| crystal | space group | case | functional | mean atomic volume [Å3/atom] | experimental value |
|---|---|---|---|---|---|
| La3SbBiAs | C2/c | at 2 GPa | PET-MAD-S 1.6 (machine-learned potential) | 32.3 | - |
| Li2PtO3 | C2/m | +2.25% uniaxial strain along [100] | r2SCAN | 9.4 | - |
| Fe2CoNi5 | #10 | - | r2SCAN | 10.9 | - |
| stannite Cu2ZnGeSe4 | I-42m | -2% biaxial strain in the (001) plane | HISS | 21.4 | unstrained Cu2ZnGeSe4 (I-42m): volume = 21.73 Å³/atom (diffraction) |